Calculated properties

compound & symmetry & case & measured & functional & remark & result \\
\hline
ZnTe & - & bismuth dopant on a zinc site ($\mathrm{Bi_{Zn}}$), substitution level 1/27 & - & DFT-r2SCAN & - & lattice constant a 6.162 Å; mean distance from the doped site to its 4 nearest neighbours 3.013 Å; change in volume per atom 2.329 % \\
SO3 & P21/c & P substituting for O (site 2 of 3), 1 in 24 & - & r2SCAN+D3(BJ) & doubtful: the cells may differ in a second way, such as a distortion that only some of them made, so their differences needn't come from the stated change & lattice constant a 6.287 Å; lattice constant b 4.108 Å; lattice constant c 9.272 Å; mean distance from the doped site to its nearest neighbour 1.941 Å; change in volume per atom 10.61 % \\
SnW2MoS8 & Pmm2 & In substituting for W (site 1 of 2), 1 in 4 & - & r2SCAN+D3(BJ) & - & lattice constant a 3.326 Å; lattice constant b 12.04 Å; lattice constant c 5.998 Å; mean distance from the doped site to its 6 nearest neighbours 2.599 Å; change in volume per atom 3.920 % \\
chalcopyrite SnZnAs$_{2}$ & - & tellurium dopant on a zinc site ($\mathrm{Te_{Zn}}$), substitution level 1/8 & - & DFT-r2SCAN & - & lattice constant a 5.932 Å; lattice constant c 11.97 Å; mean distance from the doped site to its 4 nearest neighbours 2.853 Å; change in volume per atom 4.090 % \\
Ga$_{2}$InN$_{2}$As & Imm2, no. 44 & - & - & DFT-r2SCAN & - & lattice constant a 3.490 Å; lattice constant b 3.629 Å; lattice constant c 15.12 Å; density 6.193 g/cm³; mean distance to the nearest neighbour 2.103 Å; shortest distance between two atoms 2.001 Å \\
AlGaIn2Te4 & #121 & - & - & DFT-PBEsol & - & lattice constant a 8.292 Å; lattice constant c 6.676 Å \\
Ti10PtSb5 & I422 & - & - & DFT-r2SCAN & - & lattice constant a 10.48 Å; lattice constant c 5.289 Å \\
Nb4Mo3Cr & P4/mmm & V substituting for Nb (8-fold site), 1 in 16 & - & DFT-r2SCAN & - & lattice constant a 3.180 Å; lattice constant c 12.70 Å; mean distance from the doped site to its 8 nearest neighbours 2.736 Å; change in volume per atom -0.898 % \\
BiSbAs$_{2}$ & Pm, no. 6 & silicon dopant on an arsenic site ($\mathrm{Si_{As}}$) (next to 2 Bi and 4 Sb), substitution level 1/16 & - & DFT-r2SCAN & - & lattice constant a 4.510 Å; lattice constant b 4.091 Å; lattice constant c 6.107 Å; mean distance from the doped site to its 6 nearest neighbours 2.975 Å; change in volume per atom 0.020 % \\
YCaC$_{4}$ & P4/nmm, no. 129 & - & - & DFT-r2SCAN & - & lattice constant a 3.747 Å; lattice constant c 12.59 Å; density 3.325 g/cm³; mean distance to the nearest neighbour 1.680 Å; mean distance from Ca to its 10 nearest neighbours 2.693 Å \\
Gd$_{4}$Ba$_{3}$O$_{9}$ & R3, no. 146 & - & - & DFT-PBEsol & - & lattice constant a 6.111 Å; lattice constant c 25.65 Å \\
Mg2Pb4S5Se & Pmm2 & F substituting for S (site 3 of 5), 1 in 20 & - & DFT-r2SCAN & - & lattice constant a 3.926 Å; lattice constant b 5.903 Å; lattice constant c 12.50 Å; mean distance from the doped site to its 6 nearest neighbours 2.902 Å; change in volume per atom -0.719 % \\
orthorhombic CaGe$_{2}$O$_{5}$ & - & cadmium dopant on a germanium site ($\mathrm{Cd_{Ge}}$) (5-fold site), substitution level 1/8 & - & DFT-HSE06 & - & lattice constant a 7.450 Å; lattice constant b 8.406 Å; lattice constant c 5.722 Å; mean distance from the doped site to its 5 nearest neighbours 2.046 Å; change in volume per atom 3.154 % \\
HgCs$_{2}$F$_{6}$ & Fm$\bar{3}$m, no. 225 & - & - & DFT-r2SCAN & - & lattice constant a 9.098 Å; density 5.119 g/cm³; mean distance to the nearest neighbour 2.333 Å; shortest distance between two atoms 2.078 Å \\
AlIn$_{5}$ & Fmmm, no. 69 & gallium dopant on an aluminum site ($\mathrm{Ga_{Al}}$), substitution level 1/4 & - & DFT-r2SCAN & doubtful: the k-mesh, or the interpolation on it, may be too coarse & lattice constant a 9.566 Å; lattice constant b 10.20 Å; lattice constant c 12.59 Å \\
AgCoRuNb & Pmmm, no. 47 & platinum dopant on a ruthenium site ($\mathrm{Pt_{Ru}}$), doped with 12.5% platinum & - & DFT-PBEsol & - & lattice constant a 3.582 Å; lattice constant b 3.902 Å; lattice constant c 4.050 Å; mean distance from the doped site to its 12 nearest neighbours 2.745 Å; change in volume per atom 0.326 % \\
Al$_{6}$C$_{3}$N$_{2}$ & R$\bar{3}$m, no. 166 & platinum dopant on an aluminum site ($\mathrm{Pt_{Al}}$) (next to 1 C and 3 N), substitution level 1/24 & - & DFT-r2SCAN & - & lattice constant a 3.269 Å; lattice constant c 40.49 Å; mean distance from the doped site to its 4 nearest neighbours 2.193 Å; change in volume per atom 1.380 % \\
RuSc$_{2}$Mg$_{3}$ & P4/mmm, no. 123 & calcium dopant on a magnesium site ($\mathrm{Ca_{Mg}}$) (next to 12 Mg), substitution level 1/27 & - & DFT-r2SCAN & - & lattice constant a 3.225 Å; lattice constant c 12.32 Å; mean distance from the doped site to its 12 nearest neighbours 3.264 Å; change in volume per atom 2.153 % \\
AlYMg & P$\bar{6}$2m, no. 189 & - & - & DFT-r2SCAN & - & lattice constant a 7.359 Å; lattice constant c 4.553 Å; density 3.271 g/cm³; mean distance to the nearest neighbour 2.957 Å; shortest distance between two atoms 2.854 Å \\
CoRu$_{3}$Ca$_{2}$B$_{4}$ & P$\bar{4}$m2, no. 115 & nitrogen dopant on a boron site ($\mathrm{N_{B}}$) (next to 4 Ru), substitution level 1/16 & - & DFT-r2SCAN & - & lattice constant a 3.864 Å; lattice constant c 9.826 Å; mean distance from the doped site to its 4 nearest neighbours 2.070 Å; change in volume per atom -1.086 % \\
Al$_{4}$Cu$_{5}$Ni & Cm, no. 8 & - & - & DFT-r2SCAN & - & lattice constant a 11.69 Å; lattice constant b 4.071 Å; lattice constant c 6.506 Å; density 6.126 g/cm³; mean distance to the nearest neighbour 2.410 Å; β of the conventional cell 122.0 ° \\
MgHgTe2 & Pmn21 & - & - & DFT-HSE06 & - & lattice constant a 4.620 Å; lattice constant b 9.187 Å; lattice constant c 6.509 Å; density 5.772 g/cm³; mean distance to the nearest neighbour 2.809 Å; shortest distance between two atoms 2.798 Å \\
Zn$_{3}$CdSe$_{2}$Te$_{2}$ & Pmm2, no. 25 & arsenic dopant on a selenium site ($\mathrm{As_{Se}}$) (next to 4 Zn), substitution level 1/8 & - & DFT-r2SCAN & - & lattice constant a 4.208 Å; lattice constant b 4.248 Å; lattice constant c 12.08 Å; mean distance from the doped site to its 4 nearest neighbours 2.411 Å; change in volume per atom -0.244 % \\
WMnSr$_{2}$O$_{6}$ & P2$_{1}$/c, no. 14 & - & a = 5.68, b = 5.672 Å (295 K, neutron powder diffraction, on the paper's own axes) & DFT-r2SCAN & not the ground state & lattice constant a 5.668 Å; lattice constant b 5.676 Å; lattice constant c 9.797 Å \\
GaZnAg$_{6}$ & P4/mmm, no. 123 & germanium dopant on a gallium site ($\mathrm{Ge_{Ga}}$), substitution level 1/4 & - & DFT-r2SCAN & - & lattice constant a 4.071 Å; lattice constant c 8.096 Å; mean distance from the doped site to its 12 nearest neighbours 2.898 Å; change in volume per atom 0.450 % \\
Zn$_{7}$S$_{4}$Se$_{3}$ & Cm, no. 8 & - & - & DFT-HSE06 & - & lattice constant a 17.07 Å; lattice constant b 3.921 Å; lattice constant c 9.595 Å \\
GaZn$_{2}$AgSe$_{4}$ & I$\bar{4}$2m, no. 121 & - & a = 5.724, c = 11.337 Å (polycrystal, powder X-ray diffraction) & DFT-r2SCAN & - & lattice constant a 5.826 Å; lattice constant c 11.20 Å \\
Sc2PdAu & P4/mmm & Lu substituting for Sc, 1 in 16 & - & DFT-r2SCAN & - & lattice constant a 3.352 Å; lattice constant c 6.684 Å; mean distance from the doped site to its 14 nearest neighbours 3.128 Å; change in volume per atom 0.716 % \\
monoclinic Na3ScF6 & - & - & a = 5.602 Å (diffraction, on the paper's own axes), density 2.87 g/cm³ (β, X-ray density, X-ray diffraction) & DFT-HSE06 & - & lattice constant a 5.601 Å; lattice constant b 5.815 Å; lattice constant c 9.827 Å; density 2.847 g/cm³; mean distance to the nearest neighbour 2.094 Å; β of the conventional cell 123.8 ° \\
AlZnCu$_{2}$Se$_{4}$ & I$\bar{4}$2m, no. 121 & lead dopant on an aluminum site ($\mathrm{Pb_{Al}}$), substitution level 1/4 & - & DFT-r2SCAN & - & lattice constant a 5.577 Å; lattice constant c 11.37 Å; mean distance from the doped site to its 4 nearest neighbours 2.681 Å; change in volume per atom 2.429 % \\
HgGeTe & P3m1, no. 156 & gallium dopant on a mercury site ($\mathrm{Ga_{Hg}}$), doped with 25% gallium & - & r2SCAN+rVV10 & - & lattice constant a 4.102 Å; lattice constant c 5.259 Å; mean distance from the doped site to its 6 nearest neighbours 2.920 Å; change in volume per atom -5.337 % \\
ZnAuPd$_{2}$ & - & (110)-oriented film, with a thickness of about 9 Å & - & DFT-PBEsol & - & lattice constant a 4.388 Å; lattice constant b 6.206 Å; mean distance to the nearest neighbour 2.640 Å; height between the outermost atoms 7.047 Å \\